PET-MAD-S 1.6 (machine-learned potential) predicts that Mg3In3Si2 in Pm (remark: without LO-TO splitting) has a highest zone-center phonon of 289 cm-1.
PBE+rVV10L gives alpha-SnO in P4/nmm (-2.25% biaxial strain in the (001) plane) (remark: without LO-TO splitting) a highest zone-center phonon of 484 cm-1.
DFT (PBE) predicts that Sr2TiSnO6 in Pmm2 (remark: without LO-TO splitting) has a highest zone-center phonon of 732 cm-1.
DFT (PBE) predicts that Ga2AlAs3 in P3m1 (-0.8% biaxial strain parallel to (10-10)) (remark: without LO-TO splitting) has a highest zone-center phonon of 360 cm-1.
rVV10 gives AlB5As6 in P-62m (remark: without LO-TO splitting) a highest zone-center phonon of 829 cm-1.
DFT-LDA gives ordered Sn0.25Si0.75C in P-43m (+1.6% [111] uniaxial strain, lateral dimensions fixed) (remark: without LO-TO splitting) a highest zone-center phonon of 788 cm-1.
SevenNet-0 (machine-learned potential) gives Ba2PbNb3O9 in P4/mmm (remark: without LO-TO splitting) a highest zone-center phonon of 500 cm-1.
DFT (PBEsol) predicts that AuInO2 in R-3m (remark: without LO-TO splitting) has a highest zone-center phonon of 625 cm-1.
MACE-MPA-0 (machine-learned potential) predicts that CdSnO3 in C2/m (remark: without LO-TO splitting) has a highest zone-center phonon of 670 cm-1.
DFT (PBEsol) gives In2AlP2As in Imm2 (-1% [010] uniaxial strain) (remark: without LO-TO splitting) a highest zone-center phonon of 422 cm-1.
r2SCAN meta-GGA predicts that anduoite (RuAs2) (external pressure of 16 GPa) (remark: without LO-TO splitting) has a highest zone-center phonon of 337 cm-1.
DFT (PBEsol) gives ordered ZnSe0.5Te0.5 in P3m1 (remark: without LO-TO splitting) a highest zone-center phonon of 211 cm-1.
GFN1-xTB (tight binding) gives zinc-blende InP in F-43m (+1.2% shear strain between [110] and [001]) (remark: without LO-TO splitting) a highest zone-center phonon of 334 cm-1. When unstrained InP (zincblende, F-43m) is measured, the highest zone-centre phonon is 308.2 cm⁻¹ (4.2 K, quoted from earlier work).
Tersoff (force field) gives ordered Ge0.375Si0.625 in Amm2 (+4.5% biaxial strain parallel to (001)) (remark: without LO-TO splitting) a highest zone-center phonon of 471 cm-1.
DFT (PBEsol) gives AgCuAl in Imm2 (remark: without LO-TO splitting) a highest zone-center phonon of 259 cm-1.
AM05 predicts that CdTe (+3.6% [001] uniaxial strain) (remark: without LO-TO splitting) has a highest zone-center phonon of 138 cm-1. Experimentally, unstrained CdTe (F-43m) has a highest zone-centre phonon of 141 cm⁻¹ (Raman scattering).
PET-MAD-S 1.6 (machine-learned potential) predicts that K2HgAs in P63/mmc (remark: without LO-TO splitting) has a highest zone-center phonon of 140 cm-1.
DFT (PBEsol) gives CsICl2 in R-3m (+3% shear strain between [0001] and [1-100]) (remark: without LO-TO splitting) a highest zone-center phonon of 264 cm-1.
SevenNet-0+D3(BJ) (machine-learned potential) gives La2YAlO6 in R-3 (remark: without LO-TO splitting) a highest zone-center phonon of 675 cm-1.
SevenNet-l3i5 (machine-learned potential) gives paraelectric LiTaO3 (-2.25% [1-100] uniaxial strain, lateral dimensions fixed) (remark: without LO-TO splitting) a highest zone-center phonon of 899 cm-1.
MACE-MPA-0 (machine-learned potential) gives Ga3AlN3P in P3m1 (remark: without LO-TO splitting) a highest zone-center phonon of 634 cm-1.
GFN1-xTB (tight binding) predicts that Co4GeSi3 in R3 (at 4.5 GPa) (remark: without LO-TO splitting) has a highest zone-center phonon of 434 cm-1.
MACE-MPA-0 (machine-learned potential) gives ordered In0.5GaAl0.5O3 in Cm (remark: without LO-TO splitting) a highest zone-center phonon of 693 cm-1.
DFT (PBEsol) predicts that Mn2SeTe in P-4m2 (remark: not the ground state; without LO-TO splitting) has a highest zone-center phonon of 212 cm-1.
MACE-MPA-0 (machine-learned potential) gives Mn2Au3Ni3 in P-4m2 (remark: without LO-TO splitting) a highest zone-center phonon of 228 cm-1.
DFT (PBEsol) predicts that rhombohedral Bi (-1% biaxial strain parallel to (0001)) (remark: without LO-TO splitting) has a highest zone-center phonon of 99 cm-1. Experiment gives unstrained Bi (rhombohedral, R-3m) a highest zone-centre phonon of 100 cm⁻¹ (inelastic neutron scattering).
SevenNet-l3i5 (machine-learned potential) gives ordered Ga0.5Al0.5Sb in R3m (-2.25% [0001] uniaxial strain, lateral dimensions fixed) (remark: without LO-TO splitting) a highest zone-center phonon of 277 cm-1.
PET-OMat-S (machine-learned potential) predicts that ZrNbTi2Si4 in Pmmm (remark: without LO-TO splitting) has a highest zone-center phonon of 385 cm-1.
DFT (PBE) predicts that YIn2N3 in P-3m1 (fixed YSc2N3 cell) (remark: without LO-TO splitting) has a highest zone-center phonon of 606 cm-1.
DFT-LDA gives ordered CdSe0.5Te0.5 in P3m1 (remark: without LO-TO splitting) a highest zone-center phonon of 189 cm-1.
PBE+D3(BJ) gives InTe in Fm-3m (external pressure of 3 GPa) (remark: without LO-TO splitting) a highest zone-center phonon of 107 cm-1.
PET-OMAD-S (machine-learned potential) gives In3GaSb4 in P-43m (remark: without LO-TO splitting) a highest zone-center phonon of 191 cm-1.